compound; space group; system; method; remark; result; lab value
Pb2Ti3O8; C2/m; (110) surface, 16.0 Å film; HISS; -; computed smallest direct gap 4.246 eV; -
HfZr3S8; R-3m; sheet, 3 layers; HSE12; -; computed smallest direct gap 2.104 eV; -
orthorhombic RbKPtTe2; #44; -; r2SCAN; -; computed smallest direct gap 1.607 eV; -
monoclinic Ta2W2MoS10; #8; 2D sheet, 2 layers thick; HISS; doubtful; computed smallest direct gap 0.468 eV; -
orthorhombic K2TlPO4; #44; (100) slab, 14.2 Å thin film; PBEsol; -; computed smallest direct gap 2.551 eV; -
HfSn2SiO8; Immm; (010) surface, 9.8 Å film; HSE03; -; computed smallest direct gap 2.441 eV; -
RbSnCl3; Amm2; (010) surface, 15.2 Å film; HSE06; doubtful: the cells may differ in a second way, such as a distortion that only some of them made, so their differences needn't come from the stated change; computed smallest direct gap 2.943 eV; -
PbBrI; Pnma; (001) surface, 10.6 Å film; PBEsol+D3(BJ); -; computed smallest direct gap 2.318 eV; -
orthorhombic InTiF5; #44; (010) slab, 13.4 Å thin film; r2SCAN; -; computed smallest direct gap 1.707 eV; -
rhombohedral Li3CuCl4; #160; (11-20) slab, 5.7 Å thin film; HISS; -; computed smallest direct gap 5.278 eV; -
GaB2P3; Imm2; -; HISS; -; computed smallest direct gap 1.847 eV; -
monoclinic KNaTl2O2; #8; (010) slab, 3.5 Å thin film; HSE06; -; computed smallest direct gap 2.510 eV; -
rhombohedral In2Ga3AsSb4; #160; (11-20) slab, 8.8 Å thin film; LDA; -; computed smallest direct gap 0.869 eV; -
tetragonal BaCuSeF; #129; (100) slab, 6.2 Å thin film; PBEsol; -; computed smallest direct gap 1.312 eV; BaCuSeF (P4/nmm): band gap = 3.0 eV (298 K, bulk sample, undoped)
hexagonal AuCuGa2O4; #187; (11-20) slab, 7.5 Å thin film; HSE06; -; computed smallest direct gap 1.351 eV; -
monoclinic Al6PAs5; #5; (100) slab, 6.0 Å thin film; HSE06; -; computed smallest direct gap 1.051 eV; -
orthorhombic SnSi3C2Ge2; #42; (110) slab, 4.9 Å thin film; PBEsol; -; computed smallest direct gap 0.875 eV; -
Sb6S2Te7; C2/m; -; HSE12; -; "computed smallest direct gap 0.658 eV; hole effective mass (harmonic mean over directions) 0.549 m0"; -
orthorhombic MgCdSSe; #31; (100) slab, 6.2 Å thin film; PBEsol; -; computed smallest direct gap 2.388 eV; -
monoclinic In5N2AsSb2; #8; (010) slab, 8.0 Å thin film; HSE06; -; computed smallest direct gap 0.970 eV; -
CsCdTlCl6; P312; (11-20) surface, 13.6 Å film; HSE06; -; computed smallest direct gap 3.413 eV; -
orthorhombic GeSiC2; #40; (100) slab, 5.3 Å thin film; HSE06; -; computed smallest direct gap 0.708 eV; -
orthorhombic CaPbO3; #62; (100) slab, 11.8 Å thin film; HISS; -; computed smallest direct gap 2.132 eV; -
tetragonal MgSnN2; #122; (110) slab, 5.1 Å thin film; r2SCAN; -; computed smallest direct gap 0.843 eV; bulk MgSnN2 (alloy, Fm-3m): band gap = 2.3 eV
cubic NaCaP; #216; (110) slab, 4.7 Å thin film; sX-LDA; -; computed smallest direct gap 1.583 eV; -
monoclinic Ca2BiF; #14; (110) slab, 10.6 Å thin film; r2SCAN; -; computed smallest direct gap 1.236 eV; -
tetragonal GaAlSb2; #122; (110) slab, 8.7 Å thin film; MS0; -; computed smallest direct gap 1.394 eV; -
tetragonal YNbO4; I41/a; -; PBEsol; -; computed smallest direct gap 4.032 eV; YNbO4 (C2/c): band gap = 4.1 eV
orthorhombic Cd4HgSSe4; #44; (100) slab, 6.4 Å thin film; HISS; -; computed smallest direct gap 2.340 eV; -
cubic PbTe2; #205; (001) slab, 7.6 Å thin film; PBEsol; -; computed smallest direct gap 0.773 eV; -
orthorhombic BeZnSe2; #31; (100) slab, 9.5 Å thin film; HLE17; -; computed smallest direct gap 3.420 eV; -
orthorhombic Rb2LiVS4; #70; (010) slab, 9.8 Å thin film; HISS; -; computed smallest direct gap 2.290 eV; -